Q: What does r2SCAN give for NaPd6O8 (Pm-3)?
A: The mean atomic volume is 12 Å^3/atom.

Q: What does r2SCAN give for Tb2FeSe4 (Pnma)?
A: The mean atomic volume is 27 Å^3/atom.

Q: What does r2SCAN give for Ir4Si9 (I4/m)?
A: The mean atomic volume is 15 Å^3/atom.

Task: estimate the r2SCAN+rVV10 result for MnIn31As31Se (R3m).
Answer: mean atomic volume 28 Å^3/atom

Task: estimate the r2SCAN result for CuNi2O4 (Fd-3m).
Answer: mean atomic volume 10 Å^3/atom

Q: What does r2SCAN+rVV10 give for Zr2C (R-3m)?
A: The mean atomic volume is 17 Å^3/atom.

In the lab, MnV2O4 (Fd-3m) shows a volume of 11.04 Å³/atom (diffraction).
Task: estimate the r2SCAN result for spinel MnV2O4.
Answer: mean atomic volume 11 Å^3/atom

Q: What does r2SCAN give for RhCu3H (P4/mmm)?
A: The mean atomic volume is 10 Å^3/atom.

Task: estimate the HSE06+D3 result for Rb2BeZnAs2 (Pccm).
Answer: mean atomic volume 23 Å^3/atom

Q: What does r2SCAN give for Hf2CO (Fd-3m)?
A: The mean atomic volume is 12 Å^3/atom.

Q: What does r2SCAN+rVV10 give for AgCuReCl6 (R3)?
A: The mean atomic volume is 22 Å^3/atom.

Task: estimate the r2SCAN result for Cd2C2O3SI4 (P1).
Answer: mean atomic volume 31 Å^3/atom

Q: What does r2SCAN+rVV10 give for SrCu2GeSe4 (Ama2)?
A: The mean atomic volume is 23 Å^3/atom.

Task: estimate the r2SCAN result for CuCoS2 (I-42d).
Answer: mean atomic volume 17 Å^3/atom

Q: What does r2SCAN+rVV10 give for VO2F (Cc)?
A: The mean atomic volume is 12 Å^3/atom.

Task: estimate the r2SCAN result for CsNi12N4 (P4/mmm).
Answer: mean atomic volume 15 Å^3/atom

Q: What does r2SCAN+rVV10 give for Rb3LiHf11Te24 (P-1)?
A: The mean atomic volume is 34 Å^3/atom.

Q: What does r2SCAN give for In16Sn16O55Se (Cmm2)?
A: The mean atomic volume is 12 Å^3/atom.

Q: What does r2SCAN give for Ti2O2N (P-3m1)?
A: The mean atomic volume is 11 Å^3/atom.

When Ba2Ni9B6 (R-3c) is measured, the volume is 12.41 Å³/atom (diffraction).
Task: estimate the r2SCAN result for Ba2Ni9B6 (R-3m).
Answer: mean atomic volume 12 Å^3/atom

As measured, Al (Fm-3m) has a volume of 16.60 Å³/atom (diffraction).
Q: What does PBEsol give for Al (P4132)?
A: The mean atomic volume is 17 Å^3/atom.

Q: What does r2SCAN give for Na9Ir8O24 (R-3)?
A: The mean atomic volume is 12 Å^3/atom.

In the lab, TaS2 (Fmm2) shows a volume of 35.06 Å³/atom (diffraction).
Q: What does r2SCAN+rVV10 give for TaS2 (P-3)?
A: The mean atomic volume is 20 Å^3/atom.

Task: estimate the r2SCAN result for CsRaBiTeO6 (P4/nmm).
Answer: mean atomic volume 16 Å^3/atom

Q: What does HSE06 give for Ni5Nb4O15 (P-3)?
A: The mean atomic volume is 11 Å^3/atom.

Q: What does PBEsol give for Zr5Ge3O (P63/mcm)?
A: The mean atomic volume is 17 Å^3/atom.

Task: estimate the r2SCAN+rVV10 result for CsInSbTe (P-1).
Answer: mean atomic volume 41 Å^3/atom

Task: estimate the HSE06 result for Al2SiS (I-42d).
Answer: mean atomic volume 22 Å^3/atom

Task: estimate the r2SCAN+rVV10 result for LiTlBa2Mg4W2O8(PO4)4 (C2).
Answer: mean atomic volume 12 Å^3/atom

Task: estimate the r2SCANh result for Li2CdSi2Te2Se4 (Fdd2).
Answer: mean atomic volume 27 Å^3/atom

Q: What does r2SCAN+rVV10 give for Nb2S (P4/nmm)?
A: The mean atomic volume is 17 Å^3/atom.

Task: estimate the r2SCAN result for CaYCu4Be3Al3 (C2).
Answer: mean atomic volume 15 Å^3/atom